Computed values

Ba2HgWO6 (space group No. 121) by HSE => cell volume per atom 18.8 Å³/atom
HgCl2 (space group Pnma) by r2SCAN+D4 => cell volume per atom 27.2 Å³/atom [experiment: volume = 27.37 Å³/atom (diffraction)]
SiO2 (space group No. 31) by r2SCAN+rVV10 => wavenumber of the lowest optical phonon at the Γ point 36 cm⁻¹, highest Γ-point phonon frequency including LO–TO splitting 1250 cm⁻¹
AlB2P3O12 (space group No. 5) by HSE => calculated VBM–CBM gap 8.42 eV